Computed values

With DFT (r2SCAN), we obtain for Sn<sub>3</sub>Cu<sub>4</sub>Ge (P-6m2) a modulus of elasticity in shear of 36 GPa and an E of 95 GPa.

With Boltzmann equation in r2SCAN+rVV10, we obtain for Re<sub>12</sub>Tl<sub>3</sub>Rb<sub>6</sub>Cs<sub>3</sub>Te<sub>29</sub>Se (R3) a wave-like tunneling fraction of the lattice thermal conductivity at 300 K from r2SCAN with van der Waals corrections of 63 %, a κ<sub>L</sub>,max/κ<sub>L</sub>,min at 300 K (r2SCAN, BTE) of 1.03, a smallest principal value of the lattice thermal conductivity tensor at 300 K from the Boltzmann transport equation with r²SCAN of 0.19 W/m-K, a r2SCAN+vdW average phonon linewidth-to-frequency ratio at 300 K of 5.0 % and an isotropic average of the lattice thermal conductivity tensor at 300 K (Boltzmann transport, r2SCAN meta-GGA) of 0.19 W/m-K.

With r2SCAN+DMFT at 600 K with a fixed double counting, paramagnetic, with an assumed rate for phonons, we obtain for ErCoGe (P-62m) (double counting: fixed, bands: r2scan, kelvin: 600) (remark: with mostly assumed scattering) a DMFT resistivity at 600 K of 109 micro-ohm cm.

As measured, CaAl2O4 (P21/c) has a volume of 12.73 Å³/atom (diffraction). With DFT (r2SCAN), we obtain for calcium ferrite-type CaAl<sub>2</sub>O<sub>4</sub> a volume per atom of 9.4 Å3/atom.

With DFT (r2SCAN), we obtain for TaAl<sub>2</sub>NaN<sub>4</sub> (R-3m) a volume per atom of 11.4 Å3/atom.

With DFT (r2SCAN), we obtain for LiPtAsO5 (P-1) a modulus of elasticity in shear of 42 GPa and an E of 107 GPa.

With hybrid DFT (HSE06), we obtain for Sc2ZnC2 (I4/mmm) a ΔE<sub>f</sub> of -0.32 eV per atom.

With HSEsol, we obtain for Li2Ti3Pd2AuIn3 (I-4m2) a calculated minimum direct band gap of 0.97 eV, a calculated SOC-corrected band gap of 0.82 eV, a ρ of 8.28 g/cm³ and a signed distance to the hull of all other phases (positive above) of 40 meV atom⁻¹.

Calculations on Bi3Cu9Cd3SnS13 (R3) with hybrid DFT (HSE06) yield a volume per atom of 21.1 Å3/atom.

Calculations on Th5Sn3B (P63/mcm) with DFT (PBEsol) yield a B<sub>0</sub> of 85 GPa.

With r2SCAN+rVV10, we obtain for Al<sub>2</sub>SrGe<sub>2</sub> (P-3m1) a ΔE<sub>f</sub> of -0.49 eV per atom.

With a fit to the RPA's screening (on r2SCAN's bands), we obtain for MgAl2SiN4 (Cmc21) a range-separation parameter μ of 1.39 Å⁻¹.

With DFT (r2SCAN), we obtain for ZnBa<sub>3</sub>Sb<sub>2</sub>O<sub>9</sub> (P-3m1) a magnetization M of 0.00 μ_B/atom.

With r2SCAN+rVV10, with HSE06's ε∞, we obtain for La<sub>4</sub>O<sub>10</sub> (C2/m) a static dielectric constant of 16.0.

When Li3PO4 (Pnma) is measured, the volume is 9.93 Å³/atom (diffraction). Calculations on Li3PO4 (Cmcm) (no spin) with r2SCAN+rVV10 yield a volume per atom of 9.8 Å3/atom.

With r2SCAN+U, we obtain for the (01-1) facet of pyroxmangite (manganese metasilicate) (P-1) a surface formation energy of 0.73 J m-2.

Calculations on CuGeSiP3 (Cm) with Boltzmann equation in the hybrid HSE06 yield a proportion of lattice thermal conductivity due to interband phonon tunnelling at 300 K (Boltzmann transport, HSE06) of 0.00 %, a HSE06 anisotropy ratio (max/min) of the lattice thermal conductivity at 300 K of 1.6, a κ<sub>L</sub> along the lowest-κ<sub>L</sub> direction (HSE06, 300 K) of 20.72 W/m-K, a mode-averaged phonon linewidth normalized by frequency at 300 K with the HSE06 hybrid functional of 0.8 % and an average κ<sub>L</sub> at 300 K (HSE06, BTE) of 26.08 W/m-K.

Calculations on Mo8BS16Cl3 (R32) with r2SCAN+rVV10 yield a ρ of 4.17 g/cm³, a signed distance to the hull of all other phases (positive above) of 12 meV atom⁻¹ and a cohesive energy of 4.84 eV per atom.

With Boltzmann equation in PET-MAD, on a structure that the potential relaxed and DFT didn't, we obtain for BeZn2GeP2Se2 (P-4m2) (temperature: 300) a MLIP-BTE ⟨κ<sub>lat</sub>⟩ at 300 K of 30.03 W/m-K, a κ<sub>ph</sub> at 300 K along the most thermally conductive direction, from the BTE using a machine learning potential (MLP) of 34.18 W/m-K, a smallest eigenvalue of κ<sub>lat</sub> (ML potential, phonon BTE, T = 300 K) of 21.73 W/m-K, a κ<sub>ph</sub> anisotropy ratio (max/min, 300 K, MLFF + BTE) of 1.57, a directionally averaged lattice thermal conductivity κ<sub>L</sub> of the isotopically pure crystal at 300 K from the phonon BTE with an ML potential of 33.29 W/m-K and an average fractional linewidth Γ/ω at T = 300 K from the phonon BTE with an ML potential of 0.69 %.

Calculations on Mg<sub>7</sub>NaK<sub>3</sub>Rb<sub>3</sub>H<sub>8</sub>F<sub>13</sub> (Pmm2) with DFT (r2SCAN) yield a volume per atom of 12.9 Å3/atom.

With DFT (r2SCAN), we obtain for Ni<sub>3</sub>BaP<sub>7</sub> (001) (Imm2) (spin polarization neglected) a surface formation energy of 0.43 J m-2.

Calculations on bismuth oxytelluride (Bi<sub>2</sub>O<sub>2</sub>Te) (I4/mmm) (gap: HSE06) with Meep, on r2SCAN with the gap of HSE06 yield a best focus (BF) difference between two pitches on the photomask of 10.8 nm and a dense L/S contrast of the mask of 93.3 %.

Calculations on Ca<sub>6</sub>CBi<sub>2</sub> (P-3m1) with DFT (r2SCAN) yield a ΔE<sub>f</sub> of -0.58 eV per atom.

Calculations on OsRe<sub>3</sub>NbHf<sub>3</sub> (P4mm) with r2SCAN+rVV10 yield a ΔE<sub>f</sub> of -0.47 eV per atom.